Computed values

FeO (P63/mmc), spins parallel by MS-PBEl => volume per atom 11.5 A^3/atom [experiment: FeO (R-3m): volume 10.05 Å³/atom (10 K, diffraction)]
hexagonal Ru₃PdCo₁₂ (P-6m2, No. 187) by GGA-PBEsol => volume per atom 11.3 A^3/atom
NiAs-type titanium monoselenide, under 3 GPa pressure by PET-OMAD-S (machine-learned potential) => volume per atom 16.1 A^3/atom [experiment: TiSe (P63/mmc) at ambient pressure: volume 17.06 Å³/atom (diffraction)]
tetragonal plutonium monoantimonide (P4/mmm, No. 123) by LDA => volume per atom 24.0 A^3/atom [experiment: PuSb (Fm-3m): volume 30.39 Å³/atom (diffraction)]
tetragonal Cr₈WTaHf₂ (P-4m2, No. 115) by GGA-PBEsol => volume per atom 13.7 A^3/atom
trigonal Pt₂SnS₄Se₂ (P3m1, No. 156), +1.5% (0001) biaxial strain by r2SCAN+D3(BJ) => volume per atom 21.0 A^3/atom
orthorhombic Zn₃BeTeS₃ (Ima2, No. 46) by PET-MAD-S 1.6 (machine-learned potential) => volume per atom 20.3 A^3/atom
orthorhombic ZnK₂Se₂ (Ibam, No. 72) by r²SCAN => volume per atom 29.4 A^3/atom
rhombohedral Al₂NP (R3m, No. 160), under 6 GPa pressure by r²SCAN => volume per atom 14.3 A^3/atom
trigonal GaAgP₂Se₆ (P-31c, No. 163), -1% (0001) biaxial strain by CHGNet 0.3.0+D3(BJ) (machine-learned potential) => volume per atom 21.6 A^3/atom [experiment: unstrained GaAgP2Se6 (P-31c): volume 23.44 Å³/atom (diffraction)]
orthorhombic Ge₂Si₃ (Imma, No. 74) by GFN1-xTB (tight binding) => volume per atom 22.9 A^3/atom
monoclinic Al₄CaBaO₈ (Pm, No. 6), -1.5% (100) biaxial strain by r²SCAN => volume per atom 11.0 A^3/atom
high-pressure uranium trioxide by GGA-PBEsol => volume per atom 13.2 A^3/atom [experiment: UO3 (Pm-3m): volume 17.82 Å³/atom (diffraction)]
open-framework silicon (Si24) by GGA-PBEsol => volume per atom 21.7 A^3/atom [experiment: Si (Fd-3m): volume 20.02 Å³/atom (diffraction)]
cubic krypton (Fm-3m, No. 225), under 2 GPa pressure by rVV10 => volume per atom 35.0 A^3/atom
C30H20 (P-1), at 1 GPa by r2SCAN+D4 (remark: doubtful: the cell isn't fully relaxed) => volume per atom 9.0 A^3/atom
NiCo3Si8 (Cmmm) by GGA-PBEsol => volume per atom 12.6 A^3/atom
tetragonal TiCa₂O₄ (P4₁22, No. 91) by GGA-PBEsol => volume per atom 13.4 A^3/atom
monoclinic Al₂In₃Sb₃As₂ (Cm, No. 8), -1% (001) biaxial strain by GGA-PBEsol => volume per atom 29.2 A^3/atom
tetragonal Sn₂CoNiSr (P4/nmm, No. 129), +1% (001) biaxial strain by r²SCAN => volume per atom 20.8 A^3/atom
orthorhombic Al₃B₄P₅As₂ (Imm2, No. 44) by r²SCAN => volume per atom 15.7 A^3/atom
PbMnC2O6 (R-3m) by SevenNet-l3i5 (machine-learned potential) => volume per atom 12.9 A^3/atom
cubic uranium trisilicide (Pm-3m, No. 221), +1% (001) biaxial strain by PET-OMat-S (machine-learned potential) => volume per atom 16.4 A^3/atom [experiment: unstrained USi3 (Pm-3m): volume 16.36 Å³/atom (diffraction)]
tetragonal Ta₂PbBaO₆ (P4/mmm, No. 123), -2% (001) biaxial strain by MACE-MPA-0 (machine-learned potential) => volume per atom 13.6 A^3/atom